CaGeF6 (R-3): calculated and measured properties

### Lattice constant c
| source | value | notes |
|---|---|---|
| r2SCAN meta-GGA | 14.17 Å | calculated |
| DFT (PBEsol) | 14.04 Å | calculated |
| expt. | 13.98 Å | LiSbF6 type |
| expt. | 13.983 Å | powder X-ray diffraction |

### Lattice constant a
| source | value | notes |
|---|---|---|
| DFT (PBEsol) | 5.477 Å | calculated |
| expt. | 5.41 Å | powder X-ray diffraction |